AgVO3·H2O (Pnma): calculated and measured properties

Volume. Calculations give 11.65 Å³/atom with r2SCAN+rVV10. Measurements give 12.87 Å³/atom (diffraction).